{"compound": "Sr2Au2AsP", "space_group": "No. 38", "method": "r2SCAN", "remark": "doubtful: it includes the strain energy of another functional's geometry", "E_mix (ref. SrAuP and SrAuAs, both Cmc21) [meV per atom]": 1.287}
{"compound": "Al4N3Sb", "space_group": "No. 25", "method": "HSE06", "density of states within about 0.2 eV of the Fermi energy [states/eV per atom]": 0.103}
{"compound": "CaGe2Zn2", "space_group": "No. 139", "system": "using the CaCu2Zn2 cell parameters", "method": "r2SCAN+SOC", "calculated energy gap [eV]": 0.00}
{"compound": "Sb3Se2", "space_group": "No. 166", "method": "r2SCAN", "frequency of the lowest Γ-point optical mode (negative values denote imaginary frequencies) [cm⁻¹]": 29.89}
{"compound": "AgCuIn", "space_group": "No. 107", "system": "biaxial ε_∥ = -1.5%, (100) plane", "method": "PBEsol", "average volume per atom [Å3/atom]": 16.4}
{"compound": "HgP2", "space_group": "No. 194", "system": "under 4 GPa", "method": "rVV10", "unit cell dimension a [angstrom]": 3.286, "lattice parameter c [angstrom]": 13.48, "crystallographic density D_x [g/cm³]": 6.916, "average nearest-neighbor distance ⟨d_NN⟩ [angstrom]": 2.604, "shortest P nearest-neighbour distance [angstrom]": 2.262, "longest P bond length in the first coordination shell [angstrom]": 2.262}
{"compound": "Sr2HfO4", "space_group": "No. 55", "system": "biaxial ε_∥ = +3%, (001) plane", "method": "PBEsol", "frequency of the lowest Γ-point optical mode (negative values denote imaginary frequencies) [cm⁻¹]": 58.63}
{"compound": "antiferrodistortive SrTiO3", "system": "[110], [001] shear strain component = +2.4%", "method": "HSE06", "remark": "without LO-TO splitting", "highest optical phonon frequency at Γ [cm⁻¹]": 853, "experiment": "unstrained SrTiO3 (cubic perovskite, Pm-3m): highest zone-centre phonon = 546 cm⁻¹ (earlier experimental reports)"}
{"compound": "full-Heusler MnCo2Ge", "method": "PET-OMat-S (machine-learned potential)", "frequency of the lowest Γ-point optical mode (negative values denote imaginary frequencies) [cm⁻¹]": 214.0}
{"compound": "SrZnPdGe2", "space_group": "No. 119", "method": "PBEsol", "ρ_0λ within the basal plane [10⁻¹⁶ Ω m²]": 16.52, "ρ_0λ along c [10⁻¹⁶ Ω m²]": 11.89, "Poisson's ratio (Voigt–Reuss–Hill average)": 0.299, "polycrystalline longitudinal sound velocity [km/s]": 4.301, "aggregate shear-wave velocity V_S [km/s]": 2.303, "Θ_D (elastic) [K]": 285.4}
{"compound": "RbAlO2", "space_group": "I-42d", "method": "AFQMC", "cohesive energy [eV per atom]": 5.306}
{"compound": "CaZnGe", "space_group": "No. 194", "method": "optB88-vdW", "average volume per atom [Å3/atom]": 21.7}
{"compound": "CdAg2SnTe4", "space_group": "I-42m", "method": "PBEsol", "frequency of the lowest Γ-point optical mode (negative values denote imaginary frequencies) [cm⁻¹]": 28.15}
{"compound": "Ga2S2Se", "space_group": "No. 44", "method": "PBEsol", "formation energy per atom [eV per atom]": -0.63}
{"compound": "Ge3Si6C", "space_group": "No. 8", "system": "[001] axis strained uniaxially by -3%", "method": "MACE-MPA-0 (machine-learned potential)", "frequency of the lowest Γ-point optical mode (negative values denote imaginary frequencies) [cm⁻¹]": 94.99}
{"compound": "Na5PS", "space_group": "No. 123", "method": "SOGGA", "remark": "doubtful", "hole effective mass (harmonic mean over directions) [m₀]": 0.685}
{"compound": "SrPdRuGe2", "space_group": "No. 119", "system": "using the SrNiRuGe2 cell parameters", "method": "r2SCAN", "phonon-induced electrical resistivity parallel to the basal plane at room temperature [uOhm cm]": 22.57, "phonon-limited resistivity along the c axis at room temperature [uOhm cm]": 12.28, "electron-phonon interaction constant lambda": 0.217, "mean free path l_e of conduction electrons at room temperature [nm]": 12.72}
{"compound": "TiRhGa", "space_group": "No. 194", "method": "PBEsol", "remark": "without LO-TO splitting", "highest optical phonon frequency at Γ [cm⁻¹]": 309}
{"compound": "PbCd2Se3", "space_group": "No. 44", "system": "using the PbCd2S3 cell parameters", "method": "PBEsol", "remark": "without LO-TO splitting", "highest optical phonon frequency at Γ [cm⁻¹]": 225}
{"compound": "Si5C", "space_group": "No. 119", "system": "+2.25% equibiaxial strain in (001), other strain components zero", "method": "HSE06", "remark": "doubtful", "calculated energy gap [eV]": 0.28}
{"compound": "Co4CuAgAl2", "space_group": "Cmmm", "method": "PET-OMat-S (machine-learned potential)", "frequency of the lowest Γ-point optical mode (negative values denote imaginary frequencies) [cm⁻¹]": -25.19}
{"compound": "Li4Ge4AsP3", "space_group": "No. 160", "method": "PBEsol", "m_e* [m₀]": 0.31}
{"compound": "4H-SiC", "space_group": "No. 186", "system": "under 5 GPa", "method": "GW (G₀W₀@HSE06)", "calculated E_g^dir [eV]": 4.715, "experiment": "SiC (3C, F-43m) at ambient pressure: smallest direct gap = 5.8 eV (X5v-X1c critical point transition, assigned with band calculation, reflectivity)"}
{"compound": "ZnAlSiN3", "space_group": "P21", "method": "PBEsol", "m_e* [m₀]": 0.33}